trigonal CdZn3S2Te2 (space group P3m1), (11-20) surface plane, 4.1 Å thick by r2SCAN+SOC (remark: doubtful: it includes the strain energy of another functional's geometry) => surface formation energy 0.25 J/m^2
MgZrRhNi (space group F-43m), neutral Zr-on-Mg antisite, 32-atom cell by GGA-PBEsol => D(E) averaged from about 0.4 eV below to about 0.4 eV above EF 0.692 states/eV per atom
Sn2TeSe6, sheet by HSE => ionization potential 5.95 eV
Sr3Ta4O12 (space group Im-3), Zr substituting for Sr, 1 in 6 by r²SCAN => unit-cell parameter a 7.934 Å, average distance from the impurity site to the 12 nearest atoms 2.728 Å, per-atom volume change ΔV/V0 -2.013 %
rhombohedral Sc2PBi (space group R-3m), hafnium at the scandium position, 1 of 14 replaced by r²SCAN => substitution energy 0.83 eV
Ni6InSb (space group P4/mmm) by PBEsol+DMFT => maximum long-time d-shell magnetic moment in the paramagnetic phase 0.142 μ_B, maximum equal-time d-shell moment 0.999 μ_B
monoclinic WMoS2Se2 (space group P2/m) by vdW-DF2 => theoretical bandgap 0.86 eV [observed: WMoS2Se2 (alloy, P63/mmc): optical gap 1.74 eV (nanostructure, UV-Vis absorbance)]
tetragonal Pt5Pd3 (space group P4/mmm), (110) surface plane, 3.9 Å thick by r2SCAN+rVV10 (remark: doubtful: it includes the strain energy of another functional's geometry) => surface formation energy 2.37 J/m^2